ScAlN₂ [R-3m], uniaxial [11-20] strain of -1.6%
functional: optB88-vdW
volume: 10 Å³ per atom

stannite copper cadmium tin selenide, uniaxial [001] strain of +4.5%
functional: BLYP+D3
volume: 25 Å³ per atom
experiment: unstrained Cu2CdSnSe4 (I-42m): volume = 24.26 Å³/atom (diffraction)

TiNb₂Pt [Ama2]
functional: mBEEF
volume: 16 Å³ per atom

YAu4Sn [P6/mmm]
functional: HSE06
volume: 21 Å³ per atom

MgAg₂Cu [I4/mmm], ε_biax = +1.2% in the (110) plane
functional: r2SCAN
volume: 16 Å³ per atom

WNb₂Mo₅ [I4/mmm]
functional: AM05
volume: 16 Å³ per atom

CdSn2As2 [R-3m]
functional: BEEF-vdW
volume: 26 Å³ per atom

A15 V3Ir [Pm-3n], -1.5% uniaxial strain along [001]
functional: SevenNet-0 (machine-learned potential)
volume: 14 Å³ per atom
experiment: unstrained V3Ir (Pm-3n): volume = 13.70 Å³/atom (diffraction)

Ge₂BO₃Br [P321]
functional: r2SCAN
volume: 17 Å³ per atom

HfAuGa [P-6m2]
functional: SCAN+rVV10
remark: doubtful: it relaxed to a cell whose proportions differ from the given one's by over 8%
volume: 17 Å³ per atom

Li₂MnSnSe₄ [I-4]
functional: r2SCAN
volume: 26 Å³ per atom

MgS [F-43m]
functional: AM05
volume: 23 Å³ per atom
experiment: MgS (Fm-3m): volume = 17.61 Å³/atom (diffraction)

AuCuGa₂O₄ [P-6m2], pressurized to 4 GPa
functional: LDA+U
volume: 11 Å³ per atom

Sc₄Se₃SCl₄ [Fmm2]
functional: r²SCAN+D3(BJ)
volume: 24 Å³ per atom

Ga₄Al₄NAs₇ [R3m]
functional: r2SCAN
volume: 21 Å³ per atom

Bi₄O₇ [P-1]
functional: SevenNet-l3i5 (machine-learned potential)
volume: 16 Å³ per atom
experiment: volume = 15.47 Å³/atom (diffraction)

rock-salt ScSe [Fm-3m], -1% biaxial strain in the (001) plane
functional: HSE06
volume: 20 Å³ per atom
experiment: unstrained ScSe (Fm-3m): volume = 20.09 Å³/atom (diffraction)

Cu₂ZnSnS₂Se₂ [C2]
functional: r2SCAN
volume: 21 Å³ per atom

Rb₂KZrOF₅ [I4mm]
functional: r²SCAN+D3(BJ)-ATM
volume: 19 Å³ per atom

Ge3Si5 [R3m], -1.6% uniaxial strain along [0001]
functional: PBEsol
volume: 21 Å³ per atom

HfSeS [P3m1], 3 + 3 superlattice
functional: r²SCAN+D3(BJ)
volume: 24 Å³ per atom

MgZn₅Te₆ [Pmm2]
functional: N12
volume: 29 Å³ per atom

elpasolite caesium silver bismuth bromide
functional: r2SCAN
volume: 36 Å³ per atom

V2S5 [P21/m]
functional: rVV10
volume: 21 Å³ per atom